Calculated properties

## Al₂SbAs (Pmn2₁)
r2SCAN+rVV10 results
density ρ: 4.04 g/cm^3
decomposition energy ΔEd (compound minus competing phases): 40 meV atom⁻¹
cohesive energy of the solid: 3.72 eV per atom

## Al₃Hg₂Cu₃Te₈ (P4̄)
DFT-r2SCAN results
net magnetization: 0.00 μ_B/atom

## W₂TiN₅ (Cmcm)
DFT-r2SCAN results
net magnetization: 0.00 μ_B/atom

## spinel Mg₂SiO₄
DFT-r2SCAN results
volume per atom: 9.3 A^3/atom
experiment: volume 9.36 Å³/atom (diffraction)

## Cd3SnSF6 (R3m)
DFT-r2SCAN results
volume per atom: 15.2 A^3/atom

## Zr₃ScN₃ (Pm3̄m)
DFT-r2SCAN results
shear modulus: 63 GPa
Young's modulus (Y): 172 GPa

## Sn₂Sr₃O₇ (Cmcm)
DFT-r2SCAN results
ΔHf: -2.57 eV per atom

## Pd₄LiGeSi (P4/mmm)
r2SCAN+rVV10 results
volume per atom: 14.3 A^3/atom

## VSeS (R3m)
DFT-r2SCAN results
remark: the magnetic order is undecided
maximum local magnetic moment: 1.25 Bohr magnetons
magnetization: 0.22 T
abs((N_↑ − N_↓)/(N_↑ + N_↓)) at EF: 46 %
ferromagnetic stabilization energy relative to the lowest competing magnetic order: 3 meV per magnetic atom

## WNaO₂N (P2₁2₁2₁)
HSE06+D3 results
net magnetization: 0.00 μ_B/atom

## Na₂CsBO₃ (Pmmn)
DFT-r2SCAN results
shear modulus: 8 GPa
Young's modulus (Y): 21 GPa

## V₇FeAg₇SrF₄₈ (C2/m)
DFT-HSE06 results
calculated band gap Eg: 1.11 eV

## Ga₂Fe₃Mn₄ (P1̄), (011̄) facet
DFT-r2SCAN results
surface energy σ: 1.73 J m⁻²

## Mo₈NbIn₁₅O₄₈ (Cmm2)
r2SCANh results
ΔHf: -1.93 eV per atom

## Ag₃KO₄ (Pm3̄n)
DFT-r2SCAN results
density ρ: 6.61 g/cm^3
decomposition energy ΔEd (compound minus competing phases): 25 meV atom⁻¹
cohesive energy of the solid: 3.05 eV per atom
density of states at the Fermi energy: 0.39 per eV per atom

## suanite (Mg₂B₂O₅)
DFT-HSE06 results
calculated minimum vertical gap between the valence and conduction bands: 7.24 eV

## GaIrTb (Pnma), (210) facet
DFT-r2SCAN results
adsorption energy of intact CH₄ (r²SCAN): -0.26 eV

## HgCr2O7 (P21)
r2SCAN+U results
bulk modulus K: 11 GPa

## wurtz-stannite CdAg₂GeS₄
r2SCANh results
ΔHf: -0.48 eV per atom

## SnCdN₂ (Pna2₁), (110) facet
DFT-r2SCAN results
remark: may be polar
surface energy σ: 1.45 J m⁻²

## PtInSn (P4/nmm), (101) surface
RPBE results
carbon adsorption energy calculated with the RPBE functional: 4.51 eV
*CH₃ adsorption energy ΔE from RPBE: 0.88 eV
RPBE ΔΔE_ads (C − CH₃): 3.63 eV

## Zn4CrN4S (I-4)
r2SCAN+rVV10 results
density ρ: 5.39 g/cm^3
decomposition energy ΔEd (compound minus competing phases): 65 meV atom⁻¹
cohesive energy of the solid: 3.66 eV per atom

## schafarzikite-type ZnSb₂O₄
DFT-r2SCAN results
crystal elongation from the Wulff construction: 2.14
particle flatness (Wulff model): 1
surface area fraction of the dominant form on the equilibrium crystal shape: 61 %
average surface energy γ_avg of the Wulff particle: 0.33 J m⁻²
formation energy ΔEf for a 5 nm crystallite: -1.433 eV per atom
sphericity (Wulff construction): 0.82

## Al₂Ge₃O₉ (P321)
a search for surface states (r2SCAN) results
remark: may differ on a face or cut of like energy
calculated total extent of surface states into the band gap: 2.18 eV
calculated band gap narrowing due to occupied surface states: 2.18 eV
calculated band gap narrowing due to unoccupied surface states: 0.00 eV